{"formula": "Ba2(O2)F2", "sg": "Cmce, no. 64", "xc": "HSE06", "volume per atom [Å³/atom]": 18.0}
{"formula": "PrRh2Ge2", "sg": "I4/mmm, no. 139", "expt.": "volume 17.95 Å³/atom (diffraction)", "xc": "r²SCAN", "volume per atom [Å³/atom]": 18.3}
{"formula": "Tb4Ru3Cu", "sg": "P4/mmm, no. 123", "xc": "r²SCAN", "volume per atom [Å³/atom]": 19.7}
{"formula": "La3MnGaS7", "sg": "P63", "expt.": "volume 22.68 Å³/atom (diffraction)", "xc": "r²SCAN", "volume per atom [Å³/atom]": 23.1}